formula & space group & case & functional & remark & volume per atom [A^3/atom] & experiment \\
\hline
InGaAlSb3 & Cm & - & PBE & - & 32.1 & - \\
HgPbSSe & Pmm2 & - & PBE+D3 & - & 26.0 & - \\
W3MoGe3Si5 & Cm & - & PBE & - & 14.3 & - \\
Ti4AlSi3 & Pm & - & PBEsol & - & 15.0 & - \\
BiCe2Sb & R-3m & - & PBEsol & - & 31.5 & - \\
Pt6SnZn & P4/mmm & - & PET-OMat-S (machine-learned potential) & - & 15.9 & - \\
CaHf2O6Pb & P4/mmm & at 3 GPa & PET-MAD-S 1.6 (machine-learned potential) & - & 13.6 & - \\
In3Ta2 & P4/m & - & r2SCAN & - & 19.9 & - \\
hcp cadmium & - & - & MACE-MPA-0 (machine-learned potential) & - & 23.0 & volume 21.59 Å³/atom (diffraction) \\
O2SZn3 & Cmc21 & +1.5% biaxial strain in the (001) plane & PET-OMat-S (machine-learned potential) & - & 14.9 & - \\
ReS8W3 & P-6m2 & - & GFN1-xTB (tight binding) & doubtful: it relaxed to a cell whose proportions differ from the given one's by over 8% & 17.2 & - \\
CoCu & P63/mmc & - & BLYP & - & 11.8 & - \\
Cu6Al5 & C2/c & +3% biaxial strain in the (001) plane & PET-OMAD-S (machine-learned potential) & - & 14.5 & - \\
Hg4SSeTe2 & Pmm2 & - & PBE+D3 & - & 31.2 & - \\
As2GaIn4N3 & R3m & at 20 GPa & MACE-MPA-0 (machine-learned potential) & - & 15.6 & - \\
O4TiV & Cmmm & - & PET-OMat-S (machine-learned potential) & - & 10.5 & - \\
PZT 50/50 & Pmm2 & +1.5% biaxial strain in the (010) plane & PBEsol & - & 13.8 & - \\
Au3CuSn4 & P2/m & -2.4% biaxial strain in the (010) plane & PBE & - & 22.3 & - \\
GeN2OSi & Cm & +1% biaxial strain in the (001) plane & CHGNet 0.3.0+D3(BJ) (machine-learned potential) & - & 12.8 & - \\
gold dioxide & Cmcm & - & PBE+D3(BJ) & - & 13.8 & - \\
Br6CeLa & P-6 & - & MACE-MPA-0 (machine-learned potential) & - & 31.8 & - \\
Co3Fe2Ni2Pt & Pmmm & -3% biaxial strain in the (001) plane & PBEsol & - & 11.0 & - \\
S3Se3Sn2Ti & Cm & - & r2SCAN+rVV10 & - & 23.7 & - \\
Al2NP & P3m1 & - & r2SCAN & - & 15.0 & - \\
CaPb3 & Pm-3m & - & MACE-MPA-0 (machine-learned potential) & - & 30.3 & volume 29.25 Å³/atom (diffraction) \\
Ti3AlC2 & P63/mmc & - & r2SCAN+SOC & - & 12.7 & - \\
S5Ta2 & C2/m & - & PET-OMAD-S (machine-learned potential) & doubtful: it relaxed to a cell whose proportions differ from the given one's by over 8% & 23.9 & - \\
BaO6PbSrTi & F-43m & - & PBE & - & 14.5 & - \\
Ag2Cu3InSn2 & Pm & - & PBE & - & 18.8 & - \\
fluorite ceria & - & - & PBEsol & - & 13.1 & volume 13.19 Å³/atom (295 K, diffraction) \\
copper(II) bromide & P4/mmm & - & GFN1-xTB (tight binding) & - & 29.0 & CuBr2 (C2/m): volume 25.58 Å³/atom (293 K, diffraction) \\
CsF4LiZn & P4/mmm & at 2 GPa & r2SCAN & - & 15.4 & - \\